Computed values

| Crystal | Symmetry | System | Functional | Result | observed |
|---|---|---|---|---|---|
| SnSi$_{3}$ | C2 | - | r2SCAN meta-GGA | lattice constant a 9.749 Å; lattice constant b 7.006 Å; lattice constant c 6.933 Å | - |
| Ti$_{2}$NbN$_{3}$ | C2/m | - | DFT (PBE) | lattice constant a 13.26 Å; lattice constant b 3.039 Å; lattice constant c 6.119 Å; density 6.380 g/cm³; mean distance to the nearest neighbour 2.118 Å; β of the conventional cell 103.1 ° | - |
| Mg$_{2}$Zn$_{2}$S$_{3}$Se | P3m1 | S-site Sb (SbS) (next to 1 Mg and 3 Zn), +1.6% biaxial strain in the (0001) plane (indexed on the ordered cell), 16.7% Sb doping | DFT (PBEsol) | lattice constant a 4.007 Å; lattice constant c 13.21 Å; mean distance from the doped site to its 4 nearest neighbours 2.698 Å; change in volume per atom 4.051 % | - |
| NbP | I4$_{1}$md | - | DFT-LDA | lattice constant a 3.304 Å; lattice constant c 11.22 Å; density 6.717 g/cm³; mean distance to the nearest neighbour 2.506 Å; shortest distance between two atoms 2.506 Å | a = 3.334, c = 11.373 Å (single crystal, single-crystal X-ray diffraction), density = 6.5 g/cm³ (tetragonal, 298 K) |
| Ge$_{3}$SiO$_{8}$ | Cmmm | Ge-site Al (AlGe) (site 1 of 2), 1 in every 6 substituted | DFT (PBE) | lattice constant a 6.220 Å; lattice constant b 6.281 Å; lattice constant c 5.714 Å; mean distance from the doped site to its 6 nearest neighbours 1.910 Å; change in volume per atom -0.408 % | - |
| CuPt-ordered In$_{2}$AsSb | - | Sb-site Sn (SnSb), 1 in every 7 substituted | DFT (PBEsol) | lattice constant a 4.437 Å; lattice constant c 22.05 Å; mean distance from the doped site to its 4 nearest neighbours 2.753 Å; change in volume per atom -0.137 % | - |
| SnWO$_{5}$ | Pmc2$_{1}$ | Sn-site Nb (NbSn), 1 in every 4 substituted | DFT (PBEsol) | lattice constant a 3.777 Å; lattice constant b 7.702 Å; lattice constant c 6.327 Å; mean distance from the doped site to its 6 nearest neighbours 1.992 Å; change in volume per atom -0.250 % | - |
| D024 TiPd3 | P63/mmc | - | DFT (PBE) | lattice constant a 5.550 Å; lattice constant c 9.055 Å; density 10.09 g/cm³; mean distance to the nearest neighbour 2.773 Å; shortest distance between two atoms 2.772 Å | a = 5.489, c = 8.964 Å |
| SnSi$_{5}$C$_{6}$ | P3m1 | Si-site B (BSi) (site 5 of 5), 1 in every 20 substituted | DFT (PBEsol) | lattice constant a 3.136 Å; lattice constant c 15.55 Å; mean distance from the doped site to its 4 nearest neighbours 1.791 Å; change in volume per atom -1.494 % | - |
| S4VW | P-6m2, no. 187 | point defect Sb_W, 1 in every 4 substituted | PBE+D3(BJ) | lattice constant a 3.229 Å; lattice constant c 11.72 Å; mean distance from the doped site to its 6 nearest neighbours 2.544 Å; change in volume per atom 4.188 % | - |
| InAlPSb | R3m | Sb-site S (SSb), 1 in every 7 substituted | DFT (PBEsol) | lattice constant a 4.165 Å; lattice constant c 20.99 Å; mean distance from the doped site to its 4 nearest neighbours 2.545 Å; change in volume per atom -2.556 % | - |
| Cs$_{2}$BaHfS$_{4}$ | P-3m1 | Ba-site Sc (ScBa), 1 in every 4 substituted | DFT (PBE) | lattice constant a 4.052 Å; lattice constant c 16.80 Å; mean distance from the doped site to its 6 nearest neighbours 2.664 Å; change in volume per atom -3.990 % | - |
| CuGaS$_{2}$ | Pmn2$_{1}$ | - | PBE+D3(BJ) | lattice constant a 3.774 Å; lattice constant b 7.480 Å; lattice constant c 5.290 Å | - |
| InBi | P4/nmm | - | DFT (PBEsol) | lattice constant a 4.888 Å; lattice constant c 4.865 Å; density 9.252 g/cm³; mean distance to the nearest neighbour 3.120 Å; shortest distance between two atoms 3.120 Å | a = 5.015, c = 4.781 Å |
| MgCdSSe | R3m | As substituting for S, 1 in 7 | DFT (PBEsol) | lattice constant a 4.203 Å; lattice constant c 20.13 Å; mean distance from the doped site to its 4 nearest neighbours 2.613 Å; change in volume per atom 1.170 % | - |
| RuCuAl4 | I422 | - | DFT (PBE) | lattice constant a 5.991 Å; lattice constant c 5.167 Å; density 4.881 g/cm³; mean distance to the nearest neighbour 2.565 Å; shortest distance between two atoms 2.565 Å | - |
| orthorhombic PdS2 | Pbca | Cl substituting for S, 1 in 16 | rVV10 | lattice constant a 5.590 Å; lattice constant b 5.686 Å; lattice constant c 7.471 Å; mean distance from the doped site to its 3 nearest neighbours 2.587 Å; change in volume per atom -0.411 % | - |
| TeSe | C2 | Te-site Br (BrTe) (site 2 of 2), 5.56% Br substitution | DFT (PBEsol) | lattice constant a 13.23 Å; lattice constant b 4.136 Å; lattice constant c 7.271 Å; mean distance from the doped site to its 2 nearest neighbours 3.106 Å; change in volume per atom 0.115 % | - |
| Zr4C3N | R-3m | - | DFT (PBEsol) | lattice constant a 3.286 Å; lattice constant c 32.12 Å | - |
| Hf6NbN7 | R-3m | O substituting for N (site 2 of 4), 14.3% O | DFT (PBE) | lattice constant a 3.201 Å; lattice constant c 54.83 Å; mean distance from the doped site to its 6 nearest neighbours 2.333 Å; change in volume per atom 0.383 % | - |
| TiWO5 | Pmn21 | - | r2SCAN meta-GGA | lattice constant a 3.775 Å; lattice constant b 3.894 Å; lattice constant c 12.53 Å; density 5.620 g/cm³; mean distance to the nearest neighbour 1.795 Å; shortest distance between two atoms 1.684 Å | - |
| HfZrSe2Te2 | P2/m | - | PBE+D3(BJ) | lattice constant a 6.413 Å; lattice constant b 3.759 Å; lattice constant c 6.595 Å; density 7.134 g/cm³; mean distance to the nearest neighbour 2.741 Å; β of the conventional cell 91.77 ° | - |
| rutile GeO$_{2}$ | - | ε$_{biaxial}$ = -0.5%, strain plane (001) | DFT (PBEsol) | lattice constant a 4.405 Å; lattice constant c 2.896 Å | unstrained GeO2 (P42/mnm): a = 4.396 Å (298 K, X-ray powder diffraction) |
| TaVNbWO$_{8}$ | Imm2 | - | DFT (PBEsol) | lattice constant a 6.686 Å; lattice constant b 6.775 Å; lattice constant c 5.791 Å; density 8.060 g/cm³; mean distance to the nearest neighbour 1.947 Å; shortest distance between two atoms 1.869 Å | - |
| WTi3Si2Ge2 | Pm | - | r2SCAN meta-GGA | lattice constant a 4.902 Å; lattice constant b 3.055 Å; lattice constant c 8.186 Å | - |
| Al2TeSe | P63mc | P substituting for Se, 1 in 8 | r2SCAN+D3(BJ) | lattice constant a 3.924 Å; lattice constant c 16.56 Å; mean distance from the doped site to its 3 nearest neighbours 2.355 Å; change in volume per atom -1.776 % | - |
| PtSn$_{4}$ | Ccce | - | DFT-LDA | lattice constant a 6.377 Å; lattice constant b 11.29 Å; lattice constant c 6.371 Å; density 9.703 g/cm³; mean distance to the nearest neighbour 2.772 Å; shortest distance between two atoms 2.772 Å | a = 6.426, b = 11.381, c = 6.397 Å (diffraction, on the paper's own axes) |
| Ru2RhPt | Pmm2 | Au substituting for Ru (next to 2 Pt, 4 Rh and 6 Ru), 6.25% Au | DFT (PBEsol) | lattice constant a 2.718 Å; lattice constant b 4.359 Å; lattice constant c 4.697 Å; mean distance from the doped site to its 12 nearest neighbours 2.755 Å; change in volume per atom 0.869 % | - |
| NbTe4W | P-6m2, no. 187 | point defect I_Te (next to 3 W), 25% I substitution | rev-vdW-DF2 | lattice constant a 3.615 Å; lattice constant c 13.72 Å; mean distance from the doped site to its 3 nearest neighbours 2.822 Å; change in volume per atom -0.439 % | - |
| D022 NbAl$_{3}$ | - | Al-site Ge (GeAl) (site 2 of 2), 1 in every 27 substituted | DFT (PBEsol) | lattice constant a 3.825 Å; lattice constant c 8.545 Å; mean distance from the doped site to its 12 nearest neighbours 2.823 Å; change in volume per atom -0.191 % | - |
| ZrTiSe$_{2}$Te$_{2}$ | Pm | - | PBE+D3(BJ) | lattice constant a 6.251 Å; lattice constant b 3.676 Å; lattice constant c 6.407 Å; density 6.229 g/cm³; mean distance to the nearest neighbour 2.648 Å; β of the conventional cell 90.25 ° | - |
| CdGeN2 | P3m1 | - | DFT (PBEsol) | lattice constant a 3.276 Å; lattice constant c 5.765 Å; density 6.603 g/cm³; mean distance to the nearest neighbour 1.929 Å; shortest distance between two atoms 1.772 Å | - |